Formula & Space group & Case & experiment & Theory & Remark & Result \\
\hline
monoclinic BaSr3Mg2As2P2 & Cm, no. 8 & - & - & r²SCAN+D3(BJ) & doubtful: it includes the strain energy of another functional's geometry & mixing enthalpy with respect to Cm BaSr3Mg2As4 and Cm BaSr3Mg2P4 -3.829 meV atom⁻¹ \\
rhombohedral silver thioaluminate & R-3m, no. 166 & - & AgAlS2 (chalcopyrite, I-42d): band gap 3.13 eV & mBJ & - & calculated band-gap energy 2.84 eV \\
TiSTe & P-6m2 & - & - & r²SCAN & - & D(E) averaged from about 0.2 eV below to about 0.2 eV above EF 0.627 states/eV per atom; spin polarisation in the vicinity of the Fermi level 29.49 %; maximum local spin moment 0.143 Bohr magnetons \\
cubic dimagnesium silicide & - & under uniaxial strain of -1.2% in the [001] direction & unstrained Mg2Si (Fm-3m): smallest direct gap 2.17 eV (roughly, at 77 K, by reflectivity) & TASK & - & calculated minimum vertical band gap 2.848 eV \\
orthorhombic BaSrPdAg & Amm2, no. 38 & +2% biaxial (001) strain at constant perpendicular cell length & - & HSE06 & without LO-TO splitting & highest-frequency Γ mode without LO–TO splitting 115 1/cm \\
orthorhombic CoIrGe2 & Pmn21, no. 31 & under uniaxial strain of +1% in the [010] direction & - & PBEsol & - & D(E) averaged from about 0.2 eV below to about 0.2 eV above EF 0.761 states/eV per atom; strain-induced change in total energy 0.505 meV atom⁻¹; uniaxial stress (tension positive) 1.173 GPa \\
rhombohedral CdSiS3 & R-3, no. 148 & - & - & mBEEF & - & ΔHf -0.52 eV/atom \\
cubic LiNbPtZn & F-43m, no. 216 & - & - & PBEsol & - & second-order elastic constant C44 124.8 GPa; ν_VRH 0.301; polycrystalline longitudinal sound velocity 5.051 km s⁻¹; S-wave velocity of the polycrystalline material 2.696 km s⁻¹; Debye temperature from elastic wave velocities 369.8 K \\
hexagonal Zr2Se & P63/mmc, no. 194 & +1% biaxial strain parallel to (11-20) & unstrained Zr2Se (Pnnm): volume 19.98 Å³/atom (diffraction) & TM & - & volume 21.7 A^3/atom \\
orthorhombic InBiO4 & Cmmm, no. 65 & -0.75% biaxial strain parallel to (001) & - & r²SCAN+D3(BJ) & - & strain-induced change in total energy 1.118 meV atom⁻¹; direction-averaged in-plane stress σip (positive for tension) -1.814 GPa \\
InAl5PAs5 & Pmm2 & at 4 GPa & - & HSE06 & - & calculated band-gap energy 1.89 eV \\
trigonal HfSn2Te6 & P-3m1, no. 164 & - & - & HSE06+D3(BJ) & - & D(E) averaged from about 0.2 eV below to about 0.2 eV above EF 0.179 states/eV per atom \\
tetragonal TaCuZn2 & P4/mmm, no. 123 & - & - & r²SCAN & - & D(E) averaged from about 0.2 eV below to about 0.2 eV above EF 0.356 states/eV per atom; mean Fermi speed 7.000 10⁵ m/s; directionally averaged bare plasma frequency 6.267 eV; Drude plasma frequency for light polarized in the basal plane 6.789 eV; ωp ∥ c 5.064 eV; orientationally averaged ρλ figure of merit 10.31 10⁻¹⁶ Ω m² \\
D019 Ni3In & - & +4.5% biaxial (11-20) strain at constant perpendicular cell length & - & PET-OMat-S (machine-learned potential) & without LO-TO splitting & highest-frequency Γ mode without LO–TO splitting 222 1/cm \\
Ag2ZnSn & I-4m2 & - & - & SOGGA11 & - & volume 19.8 A^3/atom \\
rhombohedral ScZn3InO6 & R3m, no. 160 & P = 2 GPa & - & MACE-MPA-0 (machine-learned potential) & - & volume 12.7 A^3/atom \\
cubic perovskite CsHgF3 & Pm-3m, no. 221 & -3.6% biaxial (111) strain at constant perpendicular cell length & - & PBEsol & - & electron effective mass 0.32 m0 \\
cubic Zr3VO & Pm-3m, no. 221 & - & - & r²SCAN & - & D(E) averaged from about 0.2 eV below to about 0.2 eV above EF 0.699 states/eV per atom \\
trigonal TiMo2S4Se2 & P-3m1, no. 164 & - & - & PBEsol+DMFT & - & long-time d-shell moment in the paramagnet (maximum over sites) 0.145 Bohr magnetons; largest equal-time local magnetic moment of any d shell 1.819 Bohr magnetons; quasiparticle mass renormalisation 1.115 \\
Ni2PtSe6 & R-3 & - & - & HSE06+D3(BJ) & - & ΔHf -0.39 eV/atom \\
orthorhombic ZrZn5 & Cmmm, no. 65 & - & - & PET-OMat-S (machine-learned potential) & - & ΔHf -0.18 eV/atom \\
Heusler MnCo2Si & Fm-3m & +4.5% biaxial strain in the (110) plane & - & HSE06 & without LO-TO splitting & highest-frequency Γ mode without LO–TO splitting 341 1/cm \\
tetragonal La2NiP2 & I4/mmm, no. 139 & - & - & PBEsol & - & D(E) averaged from about 0.2 eV below to about 0.2 eV above EF 0.291 states/eV per atom; second-order elastic constant C11 133.7 GPa; second-order elastic constant C12 73.01 GPa; second-order elastic constant C13 3.74 GPa; second-order elastic constant C33 153.5 GPa; second-order elastic constant C44 -6.08 GPa \\
tetragonal Nb4C3N & P4/mmm, no. 123 & - & - & PBEsol & - & D(E) averaged from about 0.2 eV below to about 0.2 eV above EF 0.388 states/eV per atom; Voigt–Reuss–Hill shear modulus 198.0 GPa; E_Hill 493.3 GPa; second-order elastic constant C11 565.6 GPa; second-order elastic constant C12 280.7 GPa; second-order elastic constant C13 133.0 GPa \\
trigonal LaH2I & P-3m1, no. 164 & strained +3.6% in shear between [11-20] and [0001] & - & r²SCAN+D3(BJ) & - & calculated band-gap energy 2.51 eV \\
rhombohedral ordered Cd0.75Zn0.25Se & R3m, no. 160 & - & - & HSE12s & - & volume 27.4 A^3/atom \\
trigonal CoPdNi4 & P3m1, no. 156 & +2.4% strain along the [11-20] axis, no transverse cell relaxation & - & SCAN+rVV10 & - & net spin moment 0.86 Bohr magnetons per atom \\
orthorhombic Sr2CuAg3Te4 & C222, no. 21 & - & - & revTPSS & - & electron effective mass 0.24 m0 \\
orthorhombic K2Li2TeSe & Pmc21, no. 26 & - & - & PET-OMAD-S (machine-learned potential) & - & volume 25.6 A^3/atom \\
monoclinic NaLi3Sr2Se4 & Cm, no. 8 & - & - & HSE06 & - & ΔHf -1.68 eV/atom \\
NbCuNi6 & Cmmm & -1% biaxial strain in the (001) plane & - & HSE12 & - & volume 11.2 A^3/atom \\
ScInSe2 & P63/mmc & -1% biaxial strain in the (0001) plane & - & r²SCAN-L & - & strain-induced change in total energy 1.344 meV atom⁻¹; direction-averaged in-plane stress σip (positive for tension) -0.921 GPa \\